DFT results

[r²SCAN+rVV10] Be3BN3 (space group P63, no. 173): atomic volume = 7.0 Å³ per atom
[r²SCAN+rVV10] thorium monosulfide (ThS) (space group Fm-3m, no. 225): atomic volume = 23.2 Å³ per atom [measured: volume 22.93 Å³/atom (diffraction)]
[VASP (PBEsol)] GaAs with Be impurities at 10^15.5 cm⁻³, grown at 600 °C under conditions corresponding to 0.5 on a scale from anion-poor (0) to anion-rich (1): log10 of the hole concentration in cm⁻³ = 16.42, supersaturation in energy terms = -1.31 eV
[r²SCAN+rVV10] Ba3Ir4Ge4 (space group I-43m, no. 217): atomic volume = 21.8 Å³ per atom
[HSE06] palladium(II) sulfate (PdSO4) (space group C2/c, no. 15): theoretical Eg (direct) = 3.16 eV
[PBE] CsRhPb4 (space group I4/mcm, no. 140): volumetric mass density = 8.25 g/cm³, cohesive energy = 3.19 eV atom⁻¹, total density of states (TDOS) at EF = 0.26 per eV per atom
[HSE06] Nd4PO4Cl (space group P-3m1) (remark: 4f levels left out): theoretical Eg (direct) = 1.65 eV
[r²SCAN+rVV10] Ba2Sb (space group P63/mmc, no. 194), (10-11) surface: E_surf = 0.48 J m-2
[a hybrid's calculation of manganese's light (HSE06 ΔSCF on r²SCAN+U's structure, scaled to measurement)] wurtzite MgS (space group P63mc): Mn²⁺ emission energy = 2.22 eV
[r²SCAN] Ir3Au2B2 (space group P-4m2, no. 115): formation enthalpy = -0.11 eV atom⁻¹
[HSE (33% exact exchange) defect energies in mass action] GaAs with Zn impurities at 10^17 cm⁻³, grown at 650 °C under conditions corresponding to 0.3 on a scale from anion-poor (0) to anion-rich (1) (remark: an upper limit): log10 of the compensating charge density in e/cm³ = 12
[HSE (25% exact exchange in Si, 33% in Ge)] crystal of germanium grown at 900 °C with gallium impurities at a density of 10^20.3 cm⁻³: acceptor ionization energy EA = 0.00983 eV
[r²SCAN+rVV10] Cd2SnF6 (space group P-31m, no. 162): volumetric mass density = 5.38 g/cm³, energy relative to the most stable decomposition products = 108 meV/atom, cohesive energy = 3.66 eV atom⁻¹
[r²SCAN] K2Li4O3 (space group I4/mmm, no. 139): magnetization M = 0.00 μB/atom
[r²SCAN] BaPd2Ge2 (space group I4/mmm, no. 139), (001) surface: E_surf = 0.76 J m-2
[r²SCAN] lanthanum oxybromide (LaOBr) (space group P4/nmm, no. 129): formation enthalpy = -3.31 eV atom⁻¹
[r²SCAN+rVV10] Li4TiS4 (space group I-4, no. 82), nonmagnetic calculation: theoretical Eg (direct) = 1.49 eV
[r²SCAN+U ΔSCF, scaled to measurement] KNaSiF6 (space group F-43m): estimated position of the lowest-energy 4f–5d absorption of divalent europium = 3.34 eV
[r²SCAN] ThCr2Si2-type SrCo2Si2 (space group I4/mmm): theoretical VBM–CBM gap = 0.00 eV
[r²SCAN] BaIr2Al9 (space group P6/mmm, no. 191): formation enthalpy = -0.62 eV atom⁻¹
[PBEsol] ZrMoRu2P2 (space group P21/m): atomic volume = 14.1 Å³ per atom
[HSE06+D3] CdI2-type GeI2 (space group P-3m1): theoretical Eg (direct) = 2.50 eV, volumetric mass density = 5.34 g/cm³, energy relative to the most stable decomposition products = -66 meV/atom [measured: band gap 2.59 eV (optical measurement)]
[r²SCAN] MgAu8 (space group P-62m, no. 189): atomic volume = 17.5 Å³ per atom
[r²SCAN] RhBO3 (space group R-3c): magnetization M = 0.00 μB/atom
[r²SCAN] Y2Ru2Al (space group Immm, no. 71), (013) surface: E_surf = 1.44 J m-2
[r²SCAN] AcAlO3 (space group Pm-3m, no. 221), interstitial H atom (H_i): H binding energy (one added atom) = -3.86 eV, volume occupied by a single inserted H atom = 4.9 Å3, change in total cell magnetisation on addition of one hydrogen atom = 0.99 μB
[r²SCAN+rVV10] cadmium chromate (CdCrO4) (space group Cmcm, no. 63): formation enthalpy = -1.73 eV atom⁻¹
[our DFT code (r²SCAN)] zinc-doped GaSb with a dopant concentration of 10^19.51 cm⁻³, annealed at 400 °C after growth at 400 °C, an anion share of 0.65 and a hydrogen partial pressure of 10^−1 bar (remark: an upper limit): log10 of the compensating charge density in e/cm³ = 12
[our DFT code (r²SCAN)] InSe, doped with 10^17.35 cm⁻³ Cd, grown at 650 °C with anion share 0.85: log10 of the hole concentration in cm⁻³ = 17.24, log10 of the compensating charge density in e/cm³ = 15.32, base-10 logarithm of the equilibrium solubility in cm⁻³ = 17.98, supersaturation in energy terms = -0.141 eV
[band alignment in G0W0 (on r²SCAN's bands)] ordered GeSe0.5S0.5 (space group Pmc21, no. 26), (001) surface: G₀W₀ ionisation potential (IP) = 5.58 eV, EA (G0W0, most stable surface) = 3.85 eV [measured: GeSe0.5S0.5 (alloy, Pnma): ionisation energy 5.6 eV (XPS)]
[our DFT code (PBEsol)] Si: the Si(001) surface with 2 Ge, 1 Sb and 1 Si added, structure b948b3: energy change from the start = -1.63 eV
[r²SCAN+rVV10] CsCl-type ZrPd, (111) surface: E_surf = 1.87 J m-2